| Crystal | Space group | Case | Method | Remark | Result | experiment |
|---|---|---|---|---|---|---|
| triclinic molybdenum trioxide | P1 | - | DD-RSH-CAM | - | calculated widest gap in the density of states around EF 3.803 eV; calculated gap between the highest occupied and lowest unoccupied levels 3.803 eV | MoO3 (orthorhombic alpha-MoO3, Pnma): band gap 3.2 eV |
| monoclinic ordered AlP0.875As0.125 | Pm | substitutional zinc on the aluminum site (site 7 of 8), 1 in 32 | HSE06 | - | calculated widest gap in the density of states around EF 2.019 eV; calculated gap between the highest occupied and lowest unoccupied levels 0.000 eV | - |
| ilmenite CdSnO3 | R-3 | - | DSH | - | calculated widest gap in the density of states around EF 3.839 eV; calculated gap between the highest occupied and lowest unoccupied levels 3.839 eV | band gap 3.07 eV (ilmenite) |
| Ruddlesden-Popper Al2O7Sm2Sr | - | - | HISS | - | calculated widest gap in the density of states around EF 4.370 eV; calculated gap between the highest occupied and lowest unoccupied levels 4.370 eV; largest local magnetic moment (spin contribution) 4.877 μB | - |
| monoclinic Al5As7Ga2 | Cm | neutral arsenic self-interstitial, 42-atom cell | LDA | doubtful | calculated widest gap in the density of states around EF 0.344 eV | - |
| monoclinic Cd3SeTe2 | Cm | neutral selenium vacancy (site 2 of 2), 36-atom cell | HISS | - | calculated widest gap in the density of states around EF 2.072 eV; calculated gap between the highest occupied and lowest unoccupied levels 2.072 eV | - |
| monoclinic Mo2O9Zn3 | P21/m | substitutional sulfur on the oxygen site (site 5 of 7), 1 in 36 | AM05 | - | calculated widest gap in the density of states around EF 2.810 eV; calculated gap between the highest occupied and lowest unoccupied levels 2.810 eV | - |
| In2Ga3Al3N8 | R3m | - | HSE06 | - | calculated widest gap in the density of states around EF 2.779 eV; calculated gap between the highest occupied and lowest unoccupied levels 2.779 eV | - |